DFT results

With PBEsol, we obtain for monoclinic SnSi5Ge5C [#8] a mean bond length at the Ge site for 4-fold coordination of 2.420 Å and a mean bond length at the C site for 4-fold coordination of 2.105 Å. With PBE, we obtain for monoclinic Cd2P3I [#15] a computed minimum direct energy gap of 1.523 eV. When Cd2P3I (Cc) is measured, the band gap is 1.83 eV.